formula, symmetry, case, functional, remark, result, experiment
neighborite (sodium magnesium fluoride), -, "(001)-oriented surface, 10.7 Å film", PBEsol+D3(BJ), -, E_vac − E_VBM 7.99 eV, -
ZnCdTe2, No. 156, "(11-20)-oriented surface, 6.6 Å film", DFT-PBEsol, -, surface energy σ 0.26 J/m², -
clausthalite (lead(II) selenide), -, "neutral F interstitial (F_i), 32-atom cell", DFT-PBEsol, -, calculated energy gap between occupied and unoccupied states 0.000 eV, -
AlGaIn2O6, No. 146, -, DFT (LDA), -, cell volume per atom 10.5 Å³ per atom, -
Mo2WTaP4, No. 25, "As replacing P (AsP) (next to 2 Mo and 4 W), under -0.8% of biaxial strain in the (001) plane (on the ordered crystal's own axes), 6.25% As", rev-vdW-DF2, -, DOS near EF (about ±0.4 eV) 0.378 states/eV per atom, -
Al2CuAg, No. 160, "(11-20)-oriented surface, 5.8 Å film", DFT-PBE, -, average nearest-neighbor distance ⟨dNN⟩ 2.564 Å; distance between the top and bottom atomic planes of the slab 4.325 Å; shortest nearest-neighbor distance 2.422 Å, -
L10 NiFe, P4/mmm, "(110) surface, 10.5 Å film", DFT-r2SCAN, doubtful: it includes the strain energy of another functional's geometry, surface energy σ 2.59 J/m², -
Si2CGe, No. 115, "neutral C vacancy (VC), 32-atom cell", DFT-PBE, -, DOS near EF (about ±0.4 eV) 0.286 states/eV per atom, -
NbWS2Se2, P-6m2, "neutral Se vacancy, 24-atom cell, from the pure elements", SevenNet-0 (machine-learned potential), doubtful: it includes the strain energy of another functional's geometry, formation enthalpy 1.43 eV, -
AgLi, No. 141, -, WC, -, ρλ along the c-axis 8.287 10⁻¹⁶ Ω m², -
t-zirconium oxide, -, -, MACE-MPA-0 (machine-learned potential), -, cell volume per atom 11.8 Å³ per atom, volume 11.16 Å³/atom (diffraction)
PtSSe, No. 11, -, DFT (LDA), doubtful: it includes the strain energy of another functional's geometry, enthalpy of formation -0.45 eV/atom, -
TiZr2HfO8, No. 35, "neutral O vacancy (VO) (site 4 of 4), 24-atom cell, from the pure elements", DFT-PBE, -, formation enthalpy 6.40 eV, -
WMoSeTe3, P3m1, -, DFT-HSE06, -, calculated largest energy gap near the Fermi level 1.113 eV; calculated energy gap between occupied and unoccupied states 1.113 eV, -
Cd2STe, No. 156, -, Stillinger-Weber (force field), -, bulk modulus 49 GPa, -
GeSb2Te4, R3m, "sheet, 1 layer", DFT-HSE06, doubtful, E_vac − E_VBM 5.35 eV, -